First-principles data

Crystal; Space group; System; experiment; Method; Volume per atom [Å³ per atom]
cubic WTi; Pm-3m; +1% biaxial strain in the (001) plane; -; PW91; 16
trigonal WMoSb₂; P-3m1; -; -; MACE-MPA-0 (machine-learned potential); 22
tetragonal CdKSb; P4/nmm; +2% biaxial strain in the (001) plane; -; WC; 32
rock-salt ScN; -; -; volume = 11.46 Å³/atom (diffraction); optB88-vdW; 11